First-principles data

formula & symmetry & system & theory & remark & result & measured \\
\hline
Ni3Co4 & I4/mmm & - & MACE-MPA-0 (machine-learned potential) & - & formation energy 0.12 eV/atom & - \\
InLaS2 & No. 166 & - & DFT (r2SCAN) & - & mean atomic volume 27.6 Å^3/atom & - \\
Sc6As4TeS & C2/m & - & r2SCAN+D3(BJ)-ATM & - & mean atomic volume 20.5 Å^3/atom & - \\
AsSCl & P-1 & - & MN15 & - & calculated minimum vertical band gap 4.859 eV & - \\
Cd3Hg2S3Te2 & No. 119 & -1.2% axial strain in the [001] direction & DFT (r2SCAN) & - & mean atomic volume 29.3 Å^3/atom & - \\
La3RuSn & No. 69 & - & PET-OMat-S (machine-learned potential) & - & bulk modulus 49 GPa & - \\
Mg2ZnHgSe4 & No. 8 & uniaxial ε_[100] = +2%, ε⊥ = 0 & BEEF-vdW & - & energy difference ΔE with respect to the unstrained lattice 2.495 meV per atom; stress along the uniaxial loading direction (positive for tension) 1.488 GPa & - \\
lithium oxide (Li2O) & No. 62 & -0.75% axial strain in the [001] direction & mBJ & - & hole effective mass (harmonic mean over directions) 1.918 m₀ & - \\
Ni3Sn4 & No. 12 & -3.6% axial strain in the [100] direction & DFT (PBEsol) & doubtful: the average over energy may be far from the value at the Fermi level itself, and can even change the other way & density of states N(E) averaged over approximately EF ± 0.2 eV 0.405 states/eV per atom & - \\
Mg3Pd4Ga2 & No. 164 & - & vdW-DF-cx & doubtful: it includes the strain energy of another functional's geometry & formation energy -0.62 eV/atom & - \\
PbBiTe3 & P21/m & on the lattice of GeBiTe3 & TASK & - & density of states N(E) averaged over approximately EF ± 0.2 eV 0.444 states/eV per atom & - \\
simple cubic Bi & Pm-3m & - & rev-vdW-DF2 & - & density of states N(E) averaged over approximately EF ± 0.2 eV 0.581 states/eV per atom; Fermi velocity averaged over the Fermi surface 16.23 10⁵ m/s & - \\
Ga2Al3PAs4 & No. 44 & - & PET-OMat-S (machine-learned potential) & - & softest optical mode frequency at q = 0 (negative if unstable) 61.64 cm⁻¹ & - \\
VTi2Si3C6 & No. 156 & - & TASK & - & density of states N(E) averaged over approximately EF ± 0.4 eV 0.263 states/eV per atom & - \\
Ge5Si5C2 & No. 8 & - & DFT (PBEsol) & - & density of states N(E) averaged over approximately EF ± 0.4 eV 0.180 states/eV per atom & - \\
fergusonite YNbO4 & C2/c & -2.25% biaxial strain in the (010) plane, other dimensions held & DFT (r2SCAN) & - & calculated Eg 4.08 eV & unstrained YNbO4 (monoclinic fergusonite, C2/c): band gap = 4.55 eV (powder, UV-vis diffuse reflectance) \\
Mo2SSe3 & No. 156 & ε_biax = +3% in the (0001) plane, all other strains zero & rev-vdW-DF2 & without LO-TO splitting & top zone-centre optical mode 409 cm⁻¹ & - \\
Gd4SnPTe2 & P2/m & - & AM05+U & - & density of states N(E) averaged over approximately EF ± 0.2 eV 0.327 states/eV per atom; spin polarisation near the Fermi level 25.69 %; largest on-site spin moment 6.926 Bohr magnetons & - \\
Mg3HfCo8 & P3m1 & - & MS-B86bl & - & density of states N(E) averaged over approximately EF ± 0.4 eV 0.871 states/eV per atom; spin polarisation near the Fermi level -52.77 %; largest on-site spin moment 1.631 Bohr magnetons & - \\
Sc3TeS2 & No. 164 & at 3 GPa & r2SCAN+D3(BJ) & - & lattice constant a 3.706 Å; c-axis length 21.48 Å; ρ_calc 4.246 g/cm^3; avg. NN distance rNN 2.645 Å; minimum first-shell distance around Te 2.846 Å; maximum distance from Te to its first-shell neighbors 2.906 Å & - \\
KBe4As3 & No. 123 & - & r2SCANh & - & calculated Eg 1.22 eV & - \\
AsN9 & R-3 & on the lattice of SbN9 & HSE06+D3 & - & calculated minimum vertical band gap 4.559 eV; hole effective mass (harmonic mean over directions) 2.208 m₀ & - \\
Bi4SnTe4 & No. 12 & - & MS-B86bl & doubtful: it includes the strain energy of another functional's geometry & formation energy -0.12 eV/atom & - \\
Nb3Al2Mo3 & No. 71 & - & MACE-MPA-0 (machine-learned potential) & - & formation energy -0.16 eV/atom & - \\